ordered W₀.₅Mo₀.₅O₃ (space group No. 6), atomically thin sheet, 1 layer by rev-vdW-DF2 (remark: doubtful) → ionization potential 8.40 eV
Ga2AlPAs2 (space group Imm2), neutral P vacancy, 30-atom cell by PBE → mean outward relaxation of the nearest neighbours around the defect -0.173 Å, maximum host-atom displacement 0.438 Å
C₅Ta₄Zr (space group No. 166), neutral Zr-on-Ta antisite defect (site 2 of 2), 40-atom cell by r2SCAN → mean outward relaxation of the nearest neighbours around the defect 0.049 Å, maximum host-atom displacement 0.052 Å
TiPtNiAl3 (space group Amm2), (010) surface, 7.8 Å film by WC (remark: doubtful: it includes the strain energy of another functional's geometry) → surface formation energy 1.94 J m⁻²
BaCsI₃(100) (space group No. 62), 9.1 Å film by WC → ionization potential 5.74 eV
Nb₂PtRu (space group No. 123) by r2SCAN → a-axis lattice constant 2.881 Å, c-axis lattice parameter 7.717 Å
CCsNS(100) (space group No. 62), 7.9 Å film by PBE → theoretical minimum direct energy gap 3.971 eV
AlN₃ScY (space group No. 156), C substituting for N (next to 3 Sc and 3 Y), 1 in 12 by PBE → theoretical HOMO-LUMO energy gap ΔEHL 0.000 eV
N₃NbTiZr (space group No. 44) by PBE → a-axis lattice constant 3.121 Å, lattice parameter b 4.432 Å, c-axis lattice parameter 9.435 Å, density 6.973 g/cm³, mean distance to the closest neighbouring atom 2.178 Å, minimum nearest-neighbour distance 2.126 Å
thortveitite-type manganese(II) pyrovanadate(110), 10.2 Å film by PBE → mean distance to the closest neighbouring atom 1.795 Å, geometric slab thickness excluding atomic radii 9.500 Å, minimum nearest-neighbour distance 1.718 Å
InSbSe₃ (space group No. 160) by PET-OMAD-S+D3(BJ) (machine-learned potential) → volume per atom 24.1 Å3/atom
InGaMgO4 (space group R3m) by PBEsol → a-axis lattice constant 3.345 Å, c-axis lattice parameter 25.30 Å, density 5.542 g/cm³, mean distance to the closest neighbouring atom 1.988 Å, minimum nearest-neighbour distance 1.928 Å
ordered ZnTe₀.₇₅Se₀.₂₅ (space group No. 215) by PBE → heat of formation -0.51 eV per atom
Pb₂NiWO₆ (lead nickel tungstate) (space group No. 225) by PBEsol → heat of formation -1.52 eV per atom
Sc₂O₃ (scandium sesquioxide) (space group No. 12), (100) face, 22.6 Å film by PW91 (remark: doubtful: it includes the strain energy of another functional's geometry) → surface formation energy 0.95 J m⁻²
Ag₄AuCuSn₆ (space group No. 148) by optB88-vdW (remark: doubtful: it includes the strain energy of another functional's geometry) → heat of formation -0.01 eV per atom
Al₂NiPt(100) (space group No. 139), 8.3 Å film by SevenNet-0 (machine-learned potential) → surface formation energy 1.04 J m⁻²
Ru₃Ta (space group No. 221) by rSCAN → average DOS within approximately ±0.4 eV of the Fermi level 1.058 states/eV per atom
NaBiS₂ (sodium bismuth disulfide) (space group No. 166), (11-20) face, 8.0 Å film by PBE (remark: doubtful: it includes the strain energy of another functional's geometry) → surface formation energy 0.36 J m⁻²
Al₃AsInSb₃ (space group No. 160) by r2SCAN → volume per atom 29.0 Å3/atom
Al₂C₂Ta₃Ti (space group No. 156), Ge substituting for C (next to 6 Ta), 1 in 8 by r2SCAN → a-axis lattice constant 3.114 Å, c-axis lattice parameter 13.98 Å, average bond length at the dopant site (6 nearest neighbors) 2.375 Å, volumetric strain based on volume per atom 3.602 %
C₃GeSi₄ (space group No. 38), P substituting for Ge, 1 in 4 by r2SCAN → a-axis lattice constant 3.248 Å, lattice parameter b 6.611 Å, c-axis lattice parameter 9.307 Å, average bond length at the dopant site (4 nearest neighbors) 2.162 Å, volumetric strain based on volume per atom -0.894 %
Ga₅Mo₂(100) (space group No. 127), 13.7 Å film by LDA → average DOS within approximately ±0.2 eV of the Fermi level 0.561 states/eV per atom
ordered SnS₁.₂₅Se₀.₇₅ (space group No. 160) by PBEsol → theoretical bandgap energy 0.56 eV [experiment: SnS1.25Se0.75 (alloy, P-3m1): optical gap = 1.71 eV (300 K, piezoreflectance)]
BiCu₂Ga(11-20) (space group No. 187), 8.1 Å film by PW91 → theoretical bandgap energy 0.00 eV
As₂MnY(100) (space group No. 129), 5.8 Å film by PBE → work function 3.96 eV
Cr3Si-type Nb₃Si by PBEsol → a-axis lattice constant 5.057 Å, density 7.878 g/cm³, mean distance to the closest neighbouring atom 2.603 Å, average distance between Si and its 12 nearest neighbours 2.827 Å [experiment: a = 5.12 Å (A15, metastable, made by explosive compression); Nb3Si (Ti3P type, P42/n): density = 7.53 g/cm³]
cubic spinel trigermanium tetranitride, S substituting for N, 1 in 16 by r2SCAN (remark: doubtful: it includes the strain energy of another functional's geometry) → substitution energy E_sub 2.89 eV
PbS₂Zn(11-20) (space group No. 160), 7.8 Å film by WC → E_vac − E_CBM 3.50 eV
O₆SeTe (space group No. 5), atomically thin sheet, 2 layers by HSE06@PBE → theoretical minimum direct energy gap 4.479 eV
Al₂CaPb₂Zr (space group No. 107) by PBEsol (remark: doubtful: it includes the strain energy of another functional's geometry) → heat of formation -0.21 eV per atom
GaInN2 (space group P3m1), neutral N interstitial, 36-atom cell, from the pure elements by PBEsol → defect formation energy 3.07 eV